Compound	Symmetry	Theory	Total magnetic moment per atom [Bohr magnetons per atom]	experimental value
LiV2O5	Pm	r2SCAN meta-GGA	0.00	-
Ti2NiAs	R3m	GGA-PBE	0.00	-
actinium oxyfluoride	P4/nmm	HSE06 hybrid DFT	0.00	-
Cs₃W₂Br₉	R3m	r2SCAN+rVV10	0.29	-
CdThF₆	Pmma	r2SCAN meta-GGA	0.00	-
perovskite strontium cobaltite	-	GGA-PBE	0.51	saturation moment per atom 0.5 μB (cubic perovskite)
RbTl₃PbTe₃	C2/m	r2SCAN+rVV10	0.00	-
ordered Cs₀.₅Rb₀.₅Cl	Fm3̄m	r2SCAN+rVV10	0.00	-
MnVO₃	Im3̄	r2SCAN meta-GGA	0.70	-
LiAgCuO₂	C2/m	r2SCAN meta-GGA	0.00	-
Mg₂(PO₄)Cl	Pna2₁	r2SCAN meta-GGA	0.00	-
BaY₄Sb₁₂	Im3̄	r2SCAN meta-GGA	0.00	-